Crystal  Symmetry  Functional  Single-crystal elastic constant C33 [GPa]  Single-crystal elastic constant C44 [GPa]  Single-crystal elastic constant C66 [GPa]  expt.
rock-salt BaO  Fm-3m  revPBE  102  36.0  36.0  C44 33.7 GPa (experimental value quoted from Madelung's handbook)
spinel zinc thiochromite  -  BEEF-vdW  125  48.8  48.8  -
BaTiSi3O9  P-6c2  LAK  226  62.6  64.8  -
pseudobrookite magnesium dititanate  -  r²SCAN0  293  90.0  59.8  -